Calculated properties

crystal	space group	system	measured	theory	remark	result
CN2Zr3	I4/mmm, tetragonal	-	-	r2SCAN meta-GGA	without LO-TO splitting	highest zone-center phonon frequency 547 cm-1
rock-salt LaS	Fm-3m, cubic	-	-	r2SCAN meta-GGA	-	elastic constant C44 24.76 GPa; Drude plasma energy (mean over directions) 5.827 eV; resistivity times mean free path, ρλ (mean over directions) 11.30 10⁻¹⁶ Ω m²; Poisson's ratio (Hill average) 0.285; longitudinal speed of sound in a polycrystal 5.039 km/s; transverse speed of sound in a polycrystal 2.763 km/s
Be	P6_3/mmc, hexagonal	external pressure of 10 GPa	Be (P63/mmc) at ambient pressure: electron–phonon coupling constant 0.24 (empirical value); Be (α, hcp, P63/mmc) at ambient pressure: resistivity 3.54 μΩ cm (along c, 298 K)	r2SCAN meta-GGA	-	lowest optical phonon at the zone centre (negative if imaginary) 500.9 cm⁻¹; resistivity from phonons at 300 K (along c) 3.141 μΩ cm; electron-phonon coupling constant λ 0.154; electrons' mean free path at 300 K 83.48 nm
N2VW	P-6m2, hexagonal	-	-	DFT (PBE)	-	lowest optical phonon at the zone centre (negative if imaginary) 205.0 cm⁻¹
Ru2TaTi	P4/mmm, tetragonal	-	-	DFT-LDA	-	formation energy -0.52 eV/atom
cubic AlP	-	external pressure of 6 GPa	-	WC	-	hole mass (harmonic mean over directions) 0.359 m_e
β-cristobalite O2Si	I-42d, tetragonal	external pressure of 2 GPa	O2Si (P42/mnm) at ambient pressure: optical gap 8.75 eV (single crystal, 290 K, optical absorption threshold)	HSE06@PBE	-	calculated smallest direct gap 7.961 eV
zinc-blende ZnS	F-43m	-	longitudinal speed of sound 5.51 km/s (β), transverse speed of sound 2.78 km/s (from the shear modulus and density), Debye temperature 339 K (calorimetric, low-temperature heat capacity)	DFT-LDA	-	longitudinal speed of sound in a polycrystal 5.607 km/s; transverse speed of sound in a polycrystal 2.941 km/s; elastic Debye temperature 370.3 K
AlBNP	R3m, rhombohedral	-	-	HSE06@PBE	-	calculated smallest direct gap 2.513 eV
ZnGeN2	R-3m	+0.5% biaxial strain in the (0001) plane	unstrained ZnGeN2 (Pna21): volume 11.40 Å³/atom (diffraction)	PBE+U	-	volume 9.8 Å³/atom
ordered Mg0.5Zn0.5Se	R3m, rhombohedral	-	-	DFT (PBEsol)	-	elastic constant C13 35.77 GPa; elastic constant C33 97.11 GPa; elastic constant C44 15.95 GPa; Poisson's ratio (Hill average) 0.339; longitudinal speed of sound in a polycrystal 4.393 km/s; transverse speed of sound in a polycrystal 2.170 km/s
MgO	Fm-3m	-	band gap 7.8 eV (direct)	DFT-LDA	-	calculated band gap 4.82 eV
Sc3Pt2Au	P-3m1	-	-	DFT (PBEsol)	-	density 11.20 g/cm³; mean distance to the nearest neighbour 2.816 Å; lattice constant a 4.649 Å; lattice constant c 5.722 Å; mean distance from Au to its 8 nearest neighbours 2.861 Å; mean distance from Pt to its 8 nearest neighbours 2.847 Å
bcc Ba	-	external pressure of 3 GPa	Ba (Im-3m) at ambient pressure: linear thermal expansion coefficient 18 10⁻⁶/K (273 to 373 K); Ba (bcc, Im-3m) at ambient pressure: Grüneisen parameter 0.9	DFT (PBEsol)	doubtful	mean linear thermal expansion coefficient at 300 K -0.652 10⁻⁶/K; mean Grüneisen parameter at 300 K -0.034
Ge2SiC	P-4m2	-	-	PBE+D3	-	volume 16.8 Å³/atom
AgPt	I4_1/amd, tetragonal	-	-	r2SCAN meta-GGA	-	resistivity times mean free path, ρλ (in the basal plane) 16.81 10⁻¹⁶ Ω m²; resistivity times mean free path, ρλ (along c) 12.15 10⁻¹⁶ Ω m²